{"compound": "Ge4SSeTe2", "space_group": "C2/m", "method": "PET-OMat-S (machine-learned potential)", "lowest zone-center optical phonon frequency (negative if imaginary) [cm⁻¹]": -110.9}
{"compound": "Li2PbAl", "space_group": "P4/mmm, tetragonal", "method": "GGA-PBE", "lowest zone-center optical phonon frequency (negative if imaginary) [cm⁻¹]": -64.77}
{"compound": "CaSO4", "space_group": "F-43m, cubic", "system": "+1% strain along the [001] axis, no transverse cell relaxation", "method": "GGA-PBE", "remark": "doubtful: differences from other cells or methods may come from unequal k-meshes, smearings or other settings", "lowest zone-center optical phonon frequency (negative if imaginary) [cm⁻¹]": 41.03}
{"compound": "Ga4P2AsSb", "space_group": "R3m, rhombohedral", "method": "r²SCAN", "lowest zone-center optical phonon frequency (negative if imaginary) [cm⁻¹]": 40.09}
{"compound": "In3Ga2AlN6", "space_group": "P3m1, trigonal", "method": "GFN1-xTB (tight binding)", "lowest zone-center optical phonon frequency (negative if imaginary) [cm⁻¹]": 37.82}
{"compound": "cinnabar (HgS)", "space_group": "P3_221, trigonal", "method": "PET-OMat-S+D3(BJ) (machine-learned potential)", "lowest zone-center optical phonon frequency (negative if imaginary) [cm⁻¹]": 37.81}
{"compound": "YAlO3 perovskite", "method": "GGA-PBE", "lowest zone-center optical phonon frequency (negative if imaginary) [cm⁻¹]": 123.2, "mean high-frequency relative permittivity": 4.113, "directionally averaged long-wavelength refractive index": 2.028, "experimental value": "electronic permittivity = 3.7 (orthorhombic distorted perovskite (Pbnm), single crystal, along c, 300 K, spectroscopic ellipsometry), refractive index = 1.96"}
{"compound": "SnSi5Ge6", "space_group": "C2, monoclinic", "method": "GGA-PBEsol", "lowest zone-center optical phonon frequency (negative if imaginary) [cm⁻¹]": 71.00}